Calculated properties

crystal, space group, case, functional, remark, result, experimental value
CaPtF, "R-3m, #166", -, HSE, -, calculated electronic band gap 0.21 eV, -
YRu6P4, "P-6m2, #187", -, MS-B86bl, -, N(E) within ~0.4 eV of E_F 0.436 states/eV per atom, -
Si, "C2/m, #12", uniaxially strained by +2% along [100], PET-OMat-S (machine-learned potential), -, total energy per atom referenced to zero strain 3.126 meV per atom; uniaxial stress (tension positive) 2.372 GPa, -
V4GaGe, "P4/mmm, #123", (001)-plane biaxial strain: -1%, GGA-PBEsol, without LO-TO splitting, maximum zone-center phonon frequency (no LO-TO splitting) 337 cm^-1, -
Ga, R-3m, -, r²SCAN, -, V/N 21.7 Å^3/atom, "Ga (Cmcm): volume 18.63 Å³/atom (220 K, diffraction)"
Sr2MnO2Cl2, I4/mmm, -1.6% uniaxial strain along [001], MS1, -, net magnetization 0.71 μB per atom, -
Co2AlSi2, P-3m1, -, optPBE-vdW, -, V/N 12.5 Å^3/atom, -
ZrRuRhGa, "F-43m, #216", -, SevenNet-l3i5 (machine-learned potential), -, V/N 15.9 Å^3/atom, -
In3AlBi4, R3m, -, DFT-LDA, -, N(E) within ~0.2 eV of E_F 0.088 states/eV per atom, -
Rb3KS2, "P-4m2, #115", -, GGA-PBEsol, -, elastic tensor component C33 32.42 GPa; elastic tensor component C44 6.90 GPa; Poisson's ratio (Voigt–Reuss–Hill average) 0.303; longitudinal sound speed in the polycrystalline material 3.276 km/s; transverse sound velocity v_t of the polycrystalline aggregate 1.741 km/s; θ_D from the mean sound velocity 174.4 K, -
θ-Al2O3, C2/m, -1% biaxial strain in the (001) plane, r²SCAN, -, unit-cell parameter a 11.69 Å; cell parameter along the b axis 2.880 Å; lattice parameter c 5.648 Å; volumetric mass density 3.670 g/cm^3; average nearest-neighbor distance 1.779 Å; shortest Al–neighbor distance in the first coordination shell 1.747 Å, "Al2O3 (C2/m): a = 11.795, b = 2.91, c = 5.621 Å (powder, diffraction structure refinement, on the paper's own axes); unstrained Al2O3 (θ, C2/m): density 3.56 g/cm³ (293 K)"
SrAg2GaSn, "Imm2, #44", -, r²SCAN, -, unit-cell parameter a 4.411 Å; cell parameter along the b axis 4.587 Å; lattice parameter c 11.62 Å; volumetric mass density 6.943 g/cm^3; average nearest-neighbor distance 2.797 Å, -